Computed values

Hf4Mn (I4/m, No. 87) was studied in r2SCAN+rVV10, where its ΔEf equals 0.00 eV atom⁻¹. Within DFT (PBEsol), ordered Si0.5Ge0.5O2 (I-4, No. 82) (1 + 1 superlattice) is found to have an ω_max(Γ) of the simulation cell of 996.8 cm⁻¹. Within TASK, HfTi2FeOs2Al6 (Imm2) (remark: doubtful) is found to have a reciprocal of the direction-averaged inverse hole effective mass of 0.600 m₀. Within DFT (PBEsol), Sr4CdHgAs4 (Cm) (+1% biaxial strain in the (001) plane) is found to have a theoretical bandgap of 0.26 eV. Ca3PbS4 (P4/mmm, No. 123) (at 4 GPa) was studied in DFT (r2SCAN), where its V/N equals 22.8 Å^3/atom. Within OFR2, Cu2GeSeTe2 (Cm) is found to have a N(E) within ~0.4 eV of EF of 0.293 states/eV per atom. Au4CaPd6Y (Immm, No. 71) was studied in DFT (PBEsol), where its polycrystalline transverse sound velocity equals 2.154 km s⁻¹ and its θD from elastic constants equals 272.6 K. InZr3 (I4/mmm, No. 139) was studied in MS-B86bl, where its V/N equals 22.4 Å^3/atom. As measured, InZr3 (Pm-3m) has a volume of 22.18 Å³/atom (diffraction).